Calculations on tetragonal Ca2Rb3H7 [I4/mmm] with GGA-PBE yield a V/N of 20.4 Å3/atom.
Measurements on LiGaO2 (Pna21) find an optical gap of 5.6 eV (at an unstated temperature, on a sample made by ion exchange). Calculations on tetragonal lithium gallium oxide [P41212] with DD-RSH-CAM with spin-orbit coupling yield a theoretical E_gap of 7.25 eV.
Calculations on monoclinic SnRb [C2/c] with r²SCAN, from the elastic constants yield a v_L (polycrystal) of 2.28 km/s, a v_t (polycrystal) of 1.25 km/s and a Θ_D (elastic) of 116 K.
With r²SCAN, we obtain for Dion–Jacobson Ta2NdCsO7 [P4/mmm] an E_form of -3.18 eV/atom.
Experiment gives BiCa3N (Pm-3m) a volume of 23.36 Å³/atom (diffraction). With GGA-PBE, we obtain for antiperovskite BiCa3N [Pm-3m] a V/N of 23.7 Å3/atom.
In experiments on TeO2 (P41212), the volume is 14.66 Å³/atom (diffraction). With r²SCAN, we obtain for orthorhombic tellurium dioxide [Pna21] a V/N of 16.7 Å3/atom.
With r²SCAN+U, we obtain for Ba3Co2FeO8 [P1] a V/N of 14.3 Å3/atom.
With r²SCAN+rVV10, we obtain for hexagonal HfLu2N3Cl [P-6m2] a V/N of 15.8 Å3/atom.
With rev-vdW-DF2, we obtain for trigonal AcBa2Li2N3 [P3m1] an E_form of -0.68 eV/atom.
With r²SCAN, we obtain for Ba2CrP2 [Ibam] a max. atomic moment of 3.17 Bohr magnetons, a spontaneous magnetization of 0.00 T, an unsigned degree of spin polarisation at E_F of 0.0 % and an energy advantage of parallel spin alignment over the best alternative arrangement of -36.2 meV per magnetic atom.
Calculations on monoclinic Mn4KAsSe3 [Pm] with HSE06 yield a V/N of 29.1 Å3/atom.
Experiment gives FeF3 (Fd-3m) an ordered moment of 3.32 μB (for Fe, by neutron scattering). Experiment gives FeF3 (R-3c) a saturation magnetisation of 0.00402 T (300 K, weak ferromagnetic moment). Calculations on cubic iron trifluoride [Pm-3m] with GGA-PBE yield a max. atomic moment of 3.82 Bohr magnetons, a spontaneous magnetization of 0.00 T and an energy advantage of parallel spin alignment over the best alternative arrangement of -309.8 meV per magnetic atom.
With r²SCAN+U, we obtain for Fe2SiO4 [Pnma] a theoretical E_gap of 2.49 eV.
In the lab, Cs2NaAs7 (P21/c) shows a volume of 32.60 Å³/atom (200 K, diffraction). Calculations on Cs2NaAs7 [P21] with r²SCAN+rVV10 yield a V/N of 32.9 Å3/atom.
With r²SCAN, we obtain for tetragonal BiLiF4 [I41/a] a total magnetic moment per atom of 0.00 μ_B/atom.
With r²SCAN+rVV10, we obtain for monoclinic AlNi2NaO6 [P2/c] a V/N of 11.2 Å3/atom.
Calculations on hexagonal Zn3HgRh2U3 [P-62m] with r²SCAN yield a V/N of 20.0 Å3/atom.
With r²SCAN, we obtain for trigonal AlOsMn [P3m1] a density of 11.13 g/cm^3, an E_coh of 5.35 eV/atom and a density of states at the Fermi level of 0.25 per eV per atom.
With LAK, we obtain for orthorhombic Mg10Ba3Cs4P10 [Amm2] a V/N of 27.5 Å3/atom.
With r²SCAN, we obtain for hexagonal aluminum monoxycarbide [P-6m2] a total magnetic moment per atom of 0.00 μ_B/atom.
Calculations on tetragonal FePa2Sb4 [P-4m2] with r²SCAN+rVV10 yield a V/N of 24.6 Å3/atom.
Calculations on K2O [Pnma] with r²SCAN yield a modulus of rigidity (G) of 14 GPa and an elastic modulus of 36 GPa.
With r²SCAN, we obtain for triclinic Fe3La2Ca3O12 [P-1] a max. atomic moment of 3.04 Bohr magnetons, a spontaneous magnetization of 0.00 T and an energy advantage of parallel spin alignment over the best alternative arrangement of -21 meV per magnetic atom.
With HSE06, we obtain for monoclinic cesium lead trichloride [P21/m] a theoretical E_gap of 4.00 eV.